Calculated properties

Within PBEsol+D3(BJ), Sn replacing Si in ordered CdSiP1.5As0.5 (C2) (25% Sn) is found to have a computed widest gap in the density of states around E_F of 1.206 eV and a computed occupied-unoccupied gap of 1.206 eV.

Cd substituting for Ga (site 4 of 5) in InGa5PAs5 (Pm) (1 in 10) was studied in HSE, where its computed widest gap in the density of states around E_F equals 0.890 eV and its computed occupied-unoccupied gap equals 0.000 eV.

Within HSE, Ac2MnNiO6 (C2/m) is found to have a computed widest gap in the density of states around E_F of 2.289 eV, a computed occupied-unoccupied gap of 2.289 eV and a maximum spin magnetic moment on a single atom of 3.093 μ_B.

stannite Cu2ZnGeS4 (I-42m) was studied in GW (G₀W₀@HSE06), where its computed widest gap in the density of states around E_F equals 1.623 eV and its computed occupied-unoccupied gap equals 1.623 eV. When it is measured, the band gap is 2.25 eV (stannite, 300 K, direct).

A neutral vacant Te site (next to 6 Ge) in ordered Sn0.5Ge0.5S0.25Te0.75 (R3m) (32-atom cell) was studied in HSE, where its computed widest gap in the density of states around E_F equals 0.655 eV and its computed occupied-unoccupied gap equals 0.655 eV.

Within GGA-PBEsol, Si replacing Sb in NaBeSb (sodium beryllium antimonide) (P63/mmc) (1 in 8) is found to have a computed widest gap in the density of states around E_F of 0.626 eV and a computed occupied-unoccupied gap of 0.000 eV.

A neutral vacant Zr site (site 1 of 3) in ordered Hf0.25Zr0.75O2 (Cm) (36-atom cell) was studied in r²SCAN (remark: doubtful), where its computed widest gap in the density of states around E_F equals 2.859 eV and its computed occupied-unoccupied gap equals 0.274 eV.

Mg3MoO6 (magnesium molybdenum oxide) (R3) was studied in DD-r2SCANH, where its computed widest gap in the density of states around E_F equals 4.733 eV and its computed occupied-unoccupied gap equals 4.733 eV.

The neutral As self-interstitial in ordered In0.125Ga0.875P0.875As0.125 (Cm) (32-atom cell) was studied in HSE, where its computed widest gap in the density of states around E_F equals 0.906 eV, its computed occupied-unoccupied gap equals 0.444 eV, its net spin magnetization integrated over the cell equals 1 μ_B and its maximum spin magnetic moment on a single atom equals 0.145 μ_B.

Co substituting for Ni in NiS6F2 (C2/m) (1 in 4) was studied in HSE (remark: not the ground state), where its computed widest gap in the density of states around E_F equals 2.262 eV, its computed occupied-unoccupied gap equals 2.262 eV, its net spin magnetization integrated over the cell equals 9 μ_B and its maximum spin magnetic moment on a single atom equals 2.733 μ_B.

Ir replacing Li in ilmenite-type LiNbO3 (1 in 8) was studied in LDA, where its computed widest gap in the density of states around E_F equals 1.614 eV and its computed occupied-unoccupied gap equals 0.000 eV. In the lab, undoped LiNbO3 (R3c) shows an optical gap of 3.8 eV (optical absorption).

Within GW (G₀W₀@r2SCAN), P substituting for As in half-Heusler TiIrAs (F-43m) (1 in 16) is found to have a computed widest gap in the density of states around E_F of 0.970 eV and a computed occupied-unoccupied gap of 0.970 eV.

BaAl4S7 (barium aluminum sulfide) (Pmn21) was studied in DD-RSH-CAM, where its computed widest gap in the density of states around E_F equals 4.963 eV and its computed occupied-unoccupied gap equals 4.963 eV.

Within HSE, P substituting for N (site 1 of 3) in YScN2 (C2) (1 in 24) is found to have a computed widest gap in the density of states around E_F of 0.869 eV and a computed occupied-unoccupied gap of 0.869 eV.

Within HSE06@PBE, Ca replacing Ba in cubic perovskite BaZrO3 (1 in 7) is found to have a computed widest gap in the density of states around E_F of 5.086 eV and a computed occupied-unoccupied gap of 5.086 eV. When undoped BaZrO3 (cubic perovskite, Pm-3m) is measured, the band gap is 5.3 eV.

Within mBEEF, Lu replacing Sr (site 3 of 3) in SrSiO3 (P-1) (1 in 6) is found to have a computed widest gap in the density of states around E_F of 4.317 eV and a computed occupied-unoccupied gap of 0.018 eV.

A neutral vacant Y site (next to 2 N and 4 O) in Y3NO3 (R-3m) (28-atom cell) was studied in DSH (remark: doubtful: the moment doesn't fit the electron count, so bands are partly filled on this k-mesh), where its computed widest gap in the density of states around E_F equals 1.317 eV, its computed occupied-unoccupied gap equals 0.000 eV, its net spin magnetization integrated over the cell equals 2 μ_B and its maximum spin magnetic moment on a single atom equals 0.797 μ_B.

A neutral As vacancy (site 5 of 6) in InAl7As8 (Pmm2) (32-atom cell) was studied in LMBJ (remark: doubtful: the moment doesn't fit the electron count, so bands are partly filled on this k-mesh), where its computed widest gap in the density of states around E_F equals 0.697 eV and its computed occupied-unoccupied gap equals 0.000 eV.

Within HSE, S replacing Se (site 2 of 3) in Pb4SnSe5 (lead tin selenide) (R-3m) (5% S) is found to have a computed widest gap in the density of states around E_F of 0.500 eV and a computed occupied-unoccupied gap of 0.500 eV.

Te replacing Al in Rh2O3(II)-type Al2O3 (12.5% Te) was studied in DSH (remark: doubtful), where its computed widest gap in the density of states around E_F equals 2.546 eV. In experiments on undoped Al2O3 (phase not stated), the band gap is 8.7 eV (approximate value).

Within DD-RSH-CAM, La replacing Y in BaYSe2F (P4/mmm) (1 in 8) is found to have a computed widest gap in the density of states around E_F of 2.932 eV and a computed occupied-unoccupied gap of 2.932 eV.

Within r²SCAN, Na2SiTeO6 (R3) is found to have a computed widest gap in the density of states around E_F of 4.119 eV and a computed occupied-unoccupied gap of 4.119 eV.

Within HSE, SrSiV2O8 (P-3) is found to have a computed widest gap in the density of states around E_F of 4.507 eV and a computed occupied-unoccupied gap of 4.507 eV.

Ti3Si4C7 (R3m) was studied in DD-PBE0, where its computed widest gap in the density of states around E_F equals 1.290 eV and its computed occupied-unoccupied gap equals 1.290 eV.

Within HSE, a neutral vacant O site in MgLaNO (Pca21) (32-atom cell) is found to have a computed widest gap in the density of states around E_F of 1.036 eV and a computed occupied-unoccupied gap of 1.036 eV.

Within HSEsol, In3Ga2AlAs6 (indium gallium aluminum arsenide) (Pmm2) is found to have a computed widest gap in the density of states around E_F of 0.845 eV and a computed occupied-unoccupied gap of 0.845 eV.

Within r²SCAN, Cl substituting for O in Ba2YAuO6 (Fm-3m) (1 in 24) is found to have a computed widest gap in the density of states around E_F of 1.249 eV and a computed occupied-unoccupied gap of 0.000 eV.

A neutral vacant N site (site 4 of 7) in In2Ga2Al3N7 (indium gallium aluminum nitride) (R3m) (42-atom cell) was studied in HSE, where its computed widest gap in the density of states around E_F equals 2.010 eV and its computed occupied-unoccupied gap equals 0.000 eV.

Li replacing Zn (site 2 of 3) in ordered Cd0.5Zn0.5S0.5Se0.5 (Pmm2) (1 in 6) was studied in GGA-PBEsol, where its computed widest gap in the density of states around E_F equals 1.124 eV and its computed occupied-unoccupied gap equals 0.000 eV. Experimentally, Cd0.5Zn0.5S0.5Se0.5 (wurtzite, P63mc) has a band gap of 2.45 eV (film, 300 K, optical transmission).

Within M05, a neutral vacant Al site (site 1 of 5) in ordered Ga0.5Al2.5N2P (P3m1) (36-atom cell) (remark: doubtful: the moment doesn't fit the electron count, so bands are partly filled on this k-mesh) is found to have a computed widest gap in the density of states around E_F of 0.309 eV, a computed occupied-unoccupied gap of 0.000 eV, a net spin magnetization integrated over the cell of 1.667 μ_B and a maximum spin magnetic moment on a single atom of 0.309 μ_B.

Within WC, a 2D form of LaH2Cl is found to have a computed widest gap in the density of states around E_F of 2.035 eV and a computed occupied-unoccupied gap of 2.035 eV.

AgBC4N4 (P-43m) was studied in DD-RSH-CAM, where its computed widest gap in the density of states around E_F equals 8.805 eV and its computed occupied-unoccupied gap equals 8.805 eV.